Computed values

## WTe₂Cl₄ [Cm, No. 8], spin polarisation off
r2SCAN+D4 results
mean atomic volume: 29.3 Å³ per atom

## Li₂Ti₆O₁₃ [C2/m, No. 12]
r2SCAN meta-GGA results
mean atomic volume: 12.4 Å³ per atom
experiment: volume 12.32 Å³/atom (diffraction)

## Ba₂CaAl₃Si₃ [P6̄2m, No. 189]
r2SCAN meta-GGA results
mean atomic volume: 26.3 Å³ per atom

## HfCr₂ [P6₃/mmc, No. 194]
r2SCAN meta-GGA results
mean atomic volume: 15.6 Å³ per atom

## Rb3ScBr4Cl2 [C2/c]
GGA-PBE results
mean atomic volume: 41.8 Å³ per atom

## Cs2Au2Bi [P-3m1]
r2SCAN meta-GGA results
mean atomic volume: 40.4 Å³ per atom

## Bi₂O₃ [Pnma, No. 62]
GGA-PBE results
mean atomic volume: 16.8 Å³ per atom
experiment: Bi2O3 (P-421c): volume 16.88 Å³/atom (diffraction)

## RbIrF₈ [C2, No. 5]
r2SCAN meta-GGA results
mean atomic volume: 15.7 Å³ per atom

## La₃O₂S₂ [R3̄m, No. 166]
GGA-PBE results
mean atomic volume: 21.6 Å³ per atom

## Rb₂LuMnO₄ [P1̄, No. 2]
r2SCAN+U+rVV10 results
mean atomic volume: 14.9 Å³ per atom

## Rb₂LiNiF₆ [C2/m, No. 12]
r2SCAN+U results
mean atomic volume: 13.8 Å³ per atom

## Mn2FeO5(OH) [P21]
r2SCAN+U results
mean atomic volume: 8.8 Å³ per atom